Computed values

Task: estimate the r2SCAN meta-GGA result for MoP (P-6m2, #187) (under 6 GPa).
Answer: theoretical bandgap 0.00 eV
Experimentally, MoP (P-6m2) at ambient pressure has a band gap of 0 eV (a metal, no gap).

Task: estimate the DFT (PBE) result for AgPb3 (Pm-3m, #221) (remark: doubtful: the cell and its end members may not have kept one structure).
Answer: alloy formation energy referenced to the Fm-3m phases of lead and silver 84.41 meV/atom

Task: estimate the DFT (PBEsol) result for rock salt TiC (Fm-3m, #225) (under uniaxial strain of -0.5% in the [111] direction).
Answer: electronic DOS in a window of about ±0.2 eV centered on the Fermi energy 0.150 states/eV per atom, polarization-averaged intraband plasma energy 3.612 eV, bare in-plane plasma frequency ωp,ab 3.582 eV, ωp ∥ c 3.672 eV, bulk resistivity × MFP, directional mean 23.53 10⁻¹⁶ Ω m² and bulk resistivity × MFP, basal plane 24.19 10⁻¹⁶ Ω m²

Task: estimate the DFT (PBEsol) result for B19 WIr (Pmma) (+1.5% biaxial strain in the (001) plane, other dimensions held).
Answer: mean NN distance 2.747 Å, minimum first-shell distance around W 2.747 Å and longest W bond length in the first coordination shell 2.804 Å

Task: estimate the DFT-LDA result for galena (PbS) (Fm-3m).
Answer: cell volume per atom 24.5 Å3/atom
When PbS (Fm-3m) is measured, the volume is 25.91 Å³/atom (150 K, diffraction).

Task: estimate the DFT-LDA result for NaInS2 (C2/m, #12).
Answer: cell volume per atom 19.9 Å3/atom
Measurements on NaInS2 (R-3m) find a volume of 20.76 Å³/atom (diffraction).

Task: estimate the DFT-LDA result for RuMo (P-6m2).
Answer: electronic DOS in a window of about ±0.2 eV centered on the Fermi energy 0.886 states/eV per atom and mean Fermi speed 5.216 10⁵ m/s

Q: What does r2SCAN meta-GGA give for Cs2AgPCl6 (Fm-3m, #225)?
A: The cell volume per atom is 27.3 Å3/atom.